Simulation summary

Within PET-OMat-S (machine-learned potential), Nb<sub>2</sub>Ni (I4/mcm, tetragonal) is found to have a V/N of 15.8 Å3/atom.

Within r2SCAN, W (Pm-3n) (+2% uniaxial strain along [111]) is found to have a V/N of 16.3 Å3/atom. Measurements on unstrained W (Pm-3n) find a volume of 16.42 Å³/atom (diffraction).

Ta (Cccm) was studied in r2SCAN, where its V/N equals 18.4 Å3/atom. As measured, Ta (P-421m) has a volume of 18.34 Å³/atom (diffraction).

SbS<sub>2</sub> (C2/m, monoclinic) was studied in rev-vdW-DF2, where its V/N equals 23.3 Å3/atom.

Within r2SCAN, Y<sub>2</sub>VCo<sub>2</sub> (Immm, orthorhombic) is found to have a V/N of 18.2 Å3/atom.

Pt<sub>8</sub>Cu<sub>3</sub>AgGa<sub>4</sub> (Immm, orthorhombic) (P = 10 GPa) was studied in PBEsol, where its V/N equals 13.6 Å3/atom.

In3Al3P2As4 (P3m1) (+1.5% biaxial strain in the (0001) plane) was studied in r2SCAN, where its V/N equals 25.2 Å3/atom.

Within r2SCAN, Co<sub>2</sub>C (Pnnm, orthorhombic) (under uniaxial strain of +0.8% in the [001] direction) is found to have a V/N of 8.9 Å3/atom. In experiments on unstrained Co2C (Pnnm), the volume is 9.38 Å³/atom (diffraction).

CaInCl<sub>3</sub> (R3m, rhombohedral) was studied in r2SCAN, where its V/N equals 31.6 Å3/atom.

Within PBEsol, ordered Sn<sub>0.5</sub>Ge<sub>1.5</sub>Pb<sub>3</sub> (I-4m2, tetragonal) (biaxial ε<sub>∥</sub> = -1.5%, (001) plane) is found to have a V/N of 34.3 Å3/atom.

Within PBEsol, TiW2MoCo8 (P3m1) is found to have a V/N of 11.6 Å3/atom.

Within rVV10, CTe<sub>2</sub> (P4<sub>2</sub>/mnm, tetragonal) (P = 1.5 GPa) is found to have a V/N of 31.3 Å3/atom.